Q: What does GGA-PBE give for Co5NbTa2Ti2 (P4/mmm, tetragonal) (under biaxial strain of +3% in the (110) plane)?
A: The density of states within about 0.2 eV of the Fermi level is 1.164 states/eV per atom and the mean in-plane stress, positive in tension is 4.225 GPa.

Task: estimate the BLYP result for CrCaO3 (Pm-3m, cubic) (under an applied pressure of 2.5 GPa).
Answer: density of states within about 0.2 eV of the Fermi level 0.762 states/eV per atom, spin polarisation near the Fermi level 95.85 % and largest spin moment on one atom 1.816 μB
When CrCaO3 (Pnma) is measured, the ordered moment is 1.2 μB (for Cr, at a low temperature, by neutron diffraction, on a powder).

Task: estimate the GGA-PBEsol result for MoTi3N2 (Imm2, orthorhombic) (-1.5% uniaxial deformation along [001]).
Answer: density of states within about 0.2 eV of the Fermi level 0.696 states/eV per atom, energy relative to the unstrained cell 1.836 meV/atom and uniaxial stress, positive in tension -3.011 GPa

Task: estimate the LAK result for C54 titanium disilicide.
Answer: density of states within about 0.2 eV of the Fermi level 0.331 states/eV per atom

Task: estimate the TPSS result for γ-CuTi-type AgTi (-1.5% uniaxial deformation along [100]).
Answer: density of states within about 0.2 eV of the Fermi level 0.507 states/eV per atom, mean Fermi velocity 3.650 10⁵ m/s, energy relative to the unstrained cell 2.133 meV/atom and uniaxial stress, positive in tension -2.562 GPa

Task: estimate the LDA result for SnGe3 (P-4m2) (+2% biaxial strain in the (100) plane).
Answer: density of states within about 0.2 eV of the Fermi level 0.047 states/eV per atom, energy relative to the unstrained cell 8.313 meV/atom and mean in-plane stress, positive in tension 2.645 GPa

Task: estimate the r²SCAN result for Sr2TiRuO6 (P4/mmm).
Answer: density of states within about 0.2 eV of the Fermi level 0.134 states/eV per atom, spin polarisation near the Fermi level -90.22 % and largest spin moment on one atom 1.105 μB

Task: estimate the GGA-PBE result for Al6Ni2Rh (C2/m, monoclinic) (under an applied pressure of 15 GPa) (remark: doubtful).
Answer: density of states within about 0.2 eV of the Fermi level 0.385 states/eV per atom

Task: estimate the GGA-PBEsol result for rock-salt niobium monocarbide (Fm-3m, cubic).
Answer: density of states within about 0.2 eV of the Fermi level 0.370 states/eV per atom and mean Fermi velocity 8.016 10⁵ m/s

Q: What does GGA-PBE give for Ga2AgLiSi2 (P-3m1, trigonal) (under an applied pressure of 1.5 GPa)?
A: The density of states within about 0.2 eV of the Fermi level is 0.207 states/eV per atom.

Task: estimate the GGA-PBEsol result for Cu2In3Sn (Amm2) (at 3 GPa).
Answer: density of states within about 0.2 eV of the Fermi level 0.364 states/eV per atom

Q: What does WC give for Nb2WHf2N5 (Immm, orthorhombic)?
A: The density of states within about 0.2 eV of the Fermi level is 0.405 states/eV per atom.

Q: What does GGA-PBE give for tungsten carbide (WC) (P63mc, hexagonal)?
A: The density of states within about 0.2 eV of the Fermi level is 0.237 states/eV per atom.

Q: What does LDA give for a free-standing 2D crystal of ReMoS3Se (uniaxial strain εxx = +1.5%, x ∥ shortest lattice vector)?
A: The density of states within about 0.2 eV of the Fermi level is 0.513 states/eV per atom.

Q: What does AM05 give for ruthenium (Ru) (Fm-3m, cubic)?
A: The density of states within about 0.2 eV of the Fermi level is 1.042 states/eV per atom and the mean Fermi velocity is 6.946 10⁵ m/s.

Q: What does GGA-PBEsol give for ZrSn2 (Fddd)?
A: The density of states within about 0.2 eV of the Fermi level is 0.360 states/eV per atom.